| formula | space group | method | remark | volume [Å³ per atom] | measured |
|---|---|---|---|---|---|
| Co$_{3}$ZrB$_{2}$ | P6/mmm | MACE-MPA-0 (machine-learned potential) | - | 10.3 | volume 10.39 Å³/atom (diffraction) |
| In$_{9}$Ni$_{2}$Ba | P6/mmm | PBE | - | 24.9 | - |
| Sn2CGe | P-4m2 | PBE+D3(BJ)+SOC | - | 22.0 | - |
| LiAuTe | Cmcm | PBEsol | doubtful | 22.8 | - |